Calculated properties

r2SCAN predicts that Rb5GdCr4O16 in P2/m has an energy separation between the spin-up and spin-down valence band maxima of 0.00 eV and a conduction band edge splitting ΔEc between spin channels of 0.03 eV. r²SCAN shifted to the HSE06 gap gives trigonal Ac4O2Se3F2 in P-3m1, #164 a n(E ⊥ c) at 589 nm of 2.26 and a refractive index nc at 589 nm of 2.33. r2SCAN gives cubic RbB6 (rubidium hexaboride) in Pm-3m, #221 a B-2p N(EF) per eV per B atom of 0.21. r²SCAN+rVV10 predicts that tetragonal Ba4As2P in I-42d, #122 has an elastic constant C11 of 66.2 GPa, an elastic constant C12 of 22.4 GPa, an elastic constant C13 of 20.0 GPa, an elastic constant C33 of 64.1 GPa, an elastic constant C44 of 9.8 GPa and an elastic constant C66 of 13.8 GPa. r²SCAN+rVV10 gives rhombohedral InTl2SbBr6 in R3, #146 a shortest Sb–Br bond length of 2.70 Å, a shortest In–Br bond length of 3.08 Å and a shortest Tl–Br bond length of 3.33 Å. r²SCAN+rVV10 predicts that monoclinic C13H10N4 in Cc, #9 has an electron effective mass at 16° from [101] of 0.87 m_e and an electron effective mass at 4° from [10−1] of 3.5 m_e. r2SCAN predicts that Zr3In3Al2 in P-62m has a Fermi-level density of states of 0.46 per eV per atom. r²SCAN+rVV10 predicts that rhombohedral AuCs3S2 in R-3c, #167 has a ⟨q_Bader⟩(Cs) of 0.78 e, a ⟨q_Bader⟩(Au) of -0.17 e and a ⟨q_Bader⟩(S) of -1.09 e. r²SCAN+U predicts that tetragonal CuK2Cs4Si2O8 in P4_2/mnm, #136 has a mean combined spin moment of each Cu atom and the polarization it induces of 1 μB. r2SCAN predicts that tetragonal AuSrSi3 in I4mm, #107 has an ε″ (interband, 0.5 eV) of 28, an ε″ (interband, 0.75 eV) of 15, an ε″ (interband, 1 eV) of 14, an ε″ (interband, 1.25 eV) of 16, an ε″ (interband, 1.5 eV) of 17 and an ε″ (interband, 2 eV) of 23. r2SCAN predicts that monoclinic Al3W4Hf2C3 in C2/c, #15 has a V/N of 13.9 Å3/atom. r2SCAN gives orthorhombic ordered Ba0.5Ca0.5Sn in Cmcm, #63 an average atomic basin volume of barium from Bader analysis of 30.3 Å³, an average atomic basin volume of calcium from Bader analysis of 17.2 Å³ and an average atomic basin volume of tin from Bader analysis of 44.8 Å³. r²SCAN+rVV10 gives triclinic C24H18CuN2O8 in P-1, #2 a ΔEf of -0.29 eV per atom. r2SCAN predicts that hexagonal Hf4Sc3 in P6_3/m, #176 has a ⟨q_Bader⟩(Sc) of 0.99 e and a ⟨q_Bader⟩(Hf) of -0.74 e. r²SCAN+U predicts that CrPaSb2O8 in Cmmm has a ΔEf of -2.26 eV per atom. r2SCAN gives tetragonal In5AuLa in P4/mmm, #123 a per-atom electron population of the occupied La(5d) states of 2.5, an occupied La 5d band center relative to the Fermi level of -2.59 eV, a per-atom electron population of the occupied La(4f) states of 0.2, an occupied La 4f band center relative to the Fermi level of -1.08 eV, a per-atom electron population of the occupied Au(5d) states of 9.5 and an occupied Au 5d band center relative to the Fermi level of -5.50 eV. r2SCAN predicts that orthorhombic Ga6PtRu5 in Immm, #71 has a shear modulus of elasticity of 103 GPa, a tensile modulus of 268 GPa, a Poisson coefficient of 0.30, a crystal density of 11.4 g/cm3, a bulk modulus B of 223 GPa and a universal anisotropy index (5G_V/GR + KV/KR − 6) of 0.00. r²SCAN+rVV10 gives orthorhombic C2H3Cl3GaN in Pnma, #62 a V/N of 17.9 Å3/atom. Measurements on C2H3Cl3GaN (Pnma) find a volume of 18.70 Å³/atom (173 K, diffraction). r2SCAN gives orthorhombic Nb2HfC3 in Immm, #71 a shear modulus of elasticity of 211 GPa, a tensile modulus of 510 GPa, a Poisson coefficient of 0.21, a crystal density of 9.54 g/cm3, a bulk modulus B of 291 GPa and a universal anisotropy index (5G_V/GR + KV/KR − 6) of 0.10. r2SCAN predicts that monoclinic Au3P11 in Cm, #8 has a V/N of 19.8 Å3/atom. r2SCAN gives orthorhombic SnScCuS4 in Imma, #74 a per-atom electron population of the occupied S(3p) states of 4.8 and an occupied S 3p band center relative to the valence band maximum of -3.12 eV. r2SCAN predicts that orthorhombic Bi2CaO5 in Pbca, #61 has a K0 of 81 GPa. r²SCAN shifted to the HSE06 gap gives tetragonal Ag4SiO4 (silver orthosilicate) in P4_2/n, #86 a n(E ⊥ c) at 589 nm of 2.39 and a refractive index nc at 589 nm of 2.36. r2SCAN predicts that orthorhombic Zn2Ni6Mn in Fmmm, #69 has a per-atom electron population of the occupied Mn(3d) states of 5.7, an occupied Mn 3d band center relative to the Fermi level of -2.79 eV, a per-atom electron population of the occupied Ni(3d) states of 8.9, an occupied Ni 3d band center relative to the Fermi level of -1.97 eV, a per-atom electron population of the occupied Zn(3d) states of 10 and an occupied Zn 3d band center relative to the Fermi level of -7.52 eV.